- U₃O₈ (uranous-uranic oxide) (P-31m): PBEsol+U+SOC maximum local spin moment 0.576 μB, maximum absolute m_orb over all atomic sites 1.440 μB
- InGa4As5 (Cm): DFT (PBEsol) formation energy -0.28 eV/atom
- Hg7In (Fm-3m): DFT-LDA density of states N(E) averaged over approximately EF ± 0.2 eV 0.201 states/eV per atom
- CaZrIrAl (F-43m): r2SCAN meta-GGA (remark: doubtful) reciprocal of the direction-averaged inverse hole effective mass 0.716 m₀
- Na₂CdCl₄ (C2/m): DFT (PBEsol) formation energy -1.49 eV/atom
- Sc₂H₂IBr₃ (P3m1): PET-MAD-S 1.6+D3(BJ) (machine-learned potential) C44 9.08 GPa, ν (Hill average) 0.237
- MoMnAs (P4/nmm), +3% [100] uniaxial strain: optB86b-vdW density of states N(E) averaged over approximately EF ± 0.4 eV 0.741 states/eV per atom, maximum local spin moment 2.924 μB
- Ta₆AgAu (Pm-3): SG4 density of states N(E) averaged over approximately EF ± 0.2 eV 1.481 states/eV per atom
- Cu3IrIn8 (Pm-3m): HISS (remark: doubtful) density of states N(E) averaged over approximately EF ± 0.4 eV 0.343 states/eV per atom
- Pd₄Ag₂ZnHg (P4/mmm): WC density of states N(E) averaged over approximately EF ± 0.2 eV 0.257 states/eV per atom
- Na5H4F (R-3m): r2SCAN meta-GGA calculated band-gap energy 4.28 eV
- Zr2CrWTa4C8 (P-1), -3% biaxial strain in the (001) plane: DFT (PBEsol) density of states N(E) averaged over approximately EF ± 0.4 eV 0.334 states/eV per atom, near-EF spin polarization -2.16 %, maximum local spin moment 1.442 μB, E(ε) − E(0) 42.29 meV/atom, mean in-plane stress (negative in compression) -21.27 GPa
- Ne (Im-3m), at 2 GPa: SCAN0 calculated smallest direct gap 16.55 eV; vs lab value: Ne (Fm-3m) at ambient pressure: optical gap = 17.59 eV (n=1 exciton in vacuum-ultraviolet absorption)
- In4NSb3 (P3m1): PET-OMat-S (machine-learned potential) average volume per atom 31.2 Å3/atom
- HfMo₂Sn (P2₁/m): PET-OMat-S (machine-learned potential) wavenumber of the lowest-lying optical phonon at the Brillouin zone centre (negative if imaginary) 44.29 cm^-1
- Ti₄Mo₃ (C2/m): SevenNet-l3i5 (machine-learned potential) VRH shear modulus G 29.37 GPa, E_VRH 83.16 GPa, ν (Hill average) 0.416, longitudinal wave speed cL in a polycrystal 5.360 km s⁻¹, transverse elastic wave velocity in the polycrystal 2.035 km s⁻¹, Debye temperature ΘD from the average sound velocity 272.6 K